Computed values

compound  symmetry  system  observed  theory  remark  net spin moment [Bohr magnetons per atom]
Fe₃Zn  Immm  -  -  r2SCAN  -  1.96
PrAgAl₃  I4mm  -  -  HSEsol  -  0.41
HfMn₂Ni₉  P4/mmm  -  -  HSE06  -  1.04
Co6In5Al  Cmmm  -  -  HSE06  -  0.66
TaMnCoRh  I-4m2  -  -  PBEsol  -  0.00
DyCuNiGe₂  I-4m2  uniaxially strained by -1.5% along [100]  -  PBEsol  -  0.95
Mn₃Co₄Ga  P4/mmm  -  -  r2SCAN  -  1.50
Sc2Mn4SiGeC2  Amm2  +2.25% shear strain between [100] and [001]  -  r2SCAN  -  0.70
ZrNiAl-type GdPdAl  -  -  -  HISS  -  2.47
MnCo₂Al₂Ga₂  F222  -  -  PBEsol  -  0.22
KMn₂H₇  Cmmm  -  -  r2SCAN  -  0.74
MnAl  P4/mmm  spins 120° spiral  -  HSE06  -  0.00
MnFeNi₆  P4/mmm  at 8 GPa  -  r2SCAN  -  1.31
Sr₂ZrIrO₆  C2/m  -  -  r²SCAN+D3(BJ)  -  0.10
Fe3Co4Si  Cmmm  -  -  r2SCAN  -  1.94
IrIn₂BiO₈  Cmmm  (001) biaxial strain, ε∥ = +1.6%, ε⊥ = 0  -  BEEF-vdW  -  0.15
VCu3  P63/mmc  -  -  LDA  -  0.00
V₃Fe  Pm-3n  constrained to the V₃Rh lattice  -  optB86b-vdW  -  0.00
Fe₃In  Pm-3n  -  -  PBEsol  -  1.75
NbCo₄Ti₅  P4/mmm  at 9 GPa  -  PBEsol  -  0.00
NiPt  Amm2  uniaxially strained by +1% along [001]  unstrained Ni0.5Pt0.5 (alloy, Fm-3m): saturation moment per atom = 0.22 μB (average moment per atom)  TASK  -  0.65
TiTaNiAl₅  P4/mmm  -  -  HSE12  -  0.43
Na3MoO4  I-42m  on the lattice of Na3CrO4  -  PBEsol  -  0.12
VCrP₈  C2  constrained to the TiCrP₈ lattice  -  r2SCAN  doubtful  0.05
La2VNiO6  R-3  +1% biaxial strain in the (0001) plane  -  MS-B86bl  not the ground state  0.30
Fe₆Si  R-3m  FM spin arrangement  -  rSCAN  -  2.10
Ru2CoNi2Al3  R3m  +1% uniaxial strain along [1-100]  -  PBEsol  -  0.31
InCoF6  R-3  -  -  PBEsol+SOC  -  0.50
MoRuIrO₆  P3m1  -  -  optPBE-vdW  -  0.21
Cu₅O₈  F-43m  -  -  r2SCAN  doubtful  0.38
Co₃As  Pm-3n  -  -  MS-PBEl  -  1.17
Mn2RuAuSb2  P-4m2  +2% uniaxial strain along [110]  -  PBEsol  -  1.18